DFT results

| formula | space group | system | method | remark | result | experiment |
|---|---|---|---|---|---|---|
| Li$_5$Sc$_2$Nb$_2$C$_3$ | P-3m1 | - | DFT-r2SCAN | - | bulk modulus B$_0$ 42 GPa | - |
| K$_2$CuMnF$_6$ | I4/mmm | - | DFT-r2SCAN | - | magnetic moment 0.40 Bohr magnetons per atom | - |
| CsTi$_2$Se$_4$ | R-3m | non-spin-polarized | DFT-PBE | - | mean atomic volume 28.9 A^3/atom | - |
| RbCu$_2$F$_7$ | Cmmm | - | DFT-r2SCAN | - | calculated density 4.21 g/cm^3; atomization energy per atom 3.45 eV atom⁻¹ | - |
| CrMo2O6 | P42/mnm | - | DFT-PBE | - | energy relative to the most stable decomposition products 19 meV atom⁻¹ | - |
| GdTa$_2$B$_6$ | P6/mmm | - | DFT-PBE | - | mean atomic volume 10.1 A^3/atom | - |
| Sr$_2$Lu$_4$Hg$_3$O$_{11}$ | R-3m | - | DFT-HSE06 | - | calculated minimum direct band gap 3.47 eV | - |
| CsSrSF | P4/nmm | - | DFT-r2SCAN | - | calculated density 4.12 g/cm^3; atomization energy per atom 4.20 eV atom⁻¹ | - |
| AlV$_2$BO$_8$ | I-4 | - | DFT-HSE06 | - | calculated minimum direct band gap 4.81 eV | - |
| Li2Mg5Ni3O10 | P-1 | compare: mixture | LDA against the same mixture | - | LDA decomposition energy (compound minus competing-phase mixture) 27 meV atom⁻¹ | - |
| CsWF$_6$ | R-3 | - | HSE06+D3 | - | calculated minimum direct band gap 2.17 eV; calculated density 4.96 g/cm^3 | - |
| Ti$_3$Ge | Cmcm | - | DFT-r2SCAN | the magnetic order is undecided | magnetic moment 0.00 Bohr magnetons per atom | - |
| K$_3$Mo$_2$Br$_9$ | P6$_3$/m | - | r2SCAN+rVV10 | - | E$_{form}$ -1.31 eV atom⁻¹ | - |
| LuCuGeSe$_4$ | Imma | - | r2SCAN+rVV10 | - | magnetic moment 0.00 Bohr magnetons per atom | - |
| Hg3Mn2S3 | Cm | - | r2SCAN+rVV10 | - | highest magnetic moment on any atom 3.97 μ_B; saturation magnetization 0.00 T; magnitude of the spin polarization at the Fermi level 0.0 %; energy by which FM order is favored over the best competing order -33 meV per magnetic atom | - |
| Ta3ReOs4B2 | P4/mbm | - | DFT-PBE | - | E$_{form}$ -0.40 eV atom⁻¹ | - |
| Ag$_3$LuTe$_3$ | R-3c | - | r2SCAN+rVV10 | - | E$_{form}$ -0.51 eV atom⁻¹ | - |
| Sr$_4$CoO$_5$ | P2$_1$/m | - | r2SCAN+U | - | calculated density 5.04 g/cm^3 | - |
| Ti$_3$S$_2$Br$_6$ | P-3m1 | bands: r2scan, kelvin: 600 | r2SCAN+DMFT on the frontier bands at 600 K, paramagnetic | - | paramagnetic gap from DMFT on the frontier bands 0.0 eV | - |
| WSb$_2$O$_6$ | Pc | - | DFT-HSE06 | - | calculated band gap 3.01 eV | WSb2O6 (P-1): band gap 2.38 eV (nanostructure, UV-vis absorption edge of a suspension) |
| InTcO$_4$ | I4$_1$/a | - | DFT-r2SCAN | - | calculated minimum direct band gap 0.85 eV | - |
| Mn$_2$ZnPo$_4$ | Fd-3m | transition: Curie | PBE force theorem | - | Curie-Weiss temperature Θ$_{CW}$ from force-theorem exchange parameters 321 K; force-theorem magnon bandwidth 56 meV; D$_{sw}$ (magnetic force theorem) 264 meV Å² | - |
| K$_4$FeTe$_3$O$_{12}$ | R-3m | - | DFT-r2SCAN | - | E$_{form}$ -1.45 eV atom⁻¹ | - |
| FeRuSbO$_6$ | P4$_2$nm | - | r2SCAN+U | - | calculated density 6.32 g/cm^3; energy relative to the most stable decomposition products 12 meV atom⁻¹ | - |